Calculated properties

Task: estimate the r²SCAN result for NbIrCo₂ in #123 ((110) biaxial strain, ε = -1.6%).
Answer: V/N 12.6 Å3/atom

Q: What does WC give for RbLiBr₂ in #71 (at 4.5 gigapascals)?
A: The V/N is 25.8 Å3/atom.
Measurements on RbLiBr2 (Cmcm) at ambient pressure find a volume of 31.56 Å³/atom (diffraction).

Task: estimate the GFN1-xTB (tight binding) result for Ga₃AlNAs₃ in #38.
Answer: V/N 20.5 Å3/atom

Q: What does r²SCAN give for Ta2AsP in R3m?
A: The V/N is 16.8 Å3/atom.

Task: estimate the r²SCAN result for Ti₄WRu₃ in #139.
Answer: V/N 14.8 Å3/atom

Task: estimate the GGA-PBEsol result for CaAs2 in P21/m.
Answer: V/N 22.1 Å3/atom

Q: What does r²SCAN give for δ-WN in P-6m2?
A: The V/N is 10.2 Å3/atom.
In experiments on WN (P-6m2), the volume is 10.23 Å³/atom (diffraction).

Q: What does r²SCAN give for CaMgAu₂Sn in #119?
A: The V/N is 23.0 Å3/atom.

Task: estimate the HSE result for Zn₄OTe₃ in #215 ((001) biaxial strain, ε = -1.5%).
Answer: V/N 23.4 Å3/atom

Task: estimate the PET-OMAD-S (machine-learned potential) result for InSi in #63.
Answer: V/N 20.8 Å3/atom

Task: estimate the HISS result for L12 VRh₃ (uniaxial strain ε = +2.4% along [001]).
Answer: V/N 13.2 Å3/atom
In the lab, unstrained VRh3 (Pm-3m) shows a volume of 13.55 Å³/atom (diffraction).

Task: estimate the PET-OMat-S (machine-learned potential) result for SrCa2Zn in P4/mmm.
Answer: V/N 36.0 Å3/atom

Task: estimate the MACE-MPA-0 (machine-learned potential) result for SrMgInZn in #160.
Answer: V/N 28.6 Å3/atom

Q: What does MACE-MPA-0 (machine-learned potential) give for ZrFe₄Pd in #216?
A: The V/N is 14.0 Å3/atom.

Task: estimate the r2SCANh result for BiSO in I4/mmm.
Answer: V/N 18.7 Å3/atom

Task: estimate the r²SCAN result for CaLuCo₂Ge₂ in #12.
Answer: V/N 18.0 Å3/atom